BaPdGa6 (P4/mmm, #123), point defect Cu_{Pd}, 1 out of 4
functional: rev-vdW-DF2
density of states N(E) averaged over approximately E_F ± 0.4 eV: 0.315 states/eV per atom

NiAs-type AlP (P63/mmc), (10-10) surface, 18.6 Å film
functional: MGGAC
density of states N(E) averaged over approximately E_F ± 0.2 eV: 0.108 states/eV per atom

Zr2Ti3Ge4 (P2_1/c, #14), (010) face, t_film = 13.8 Å
functional: HSE
work function φ: 3.27 eV

LuAuSi (P-6m2, #187)
functional: r²SCAN
lattice parameter a: 4.282 Å
c: 7.177 Å
experimental value: a = 4.267 Å (single crystal, single-crystal diffractometry)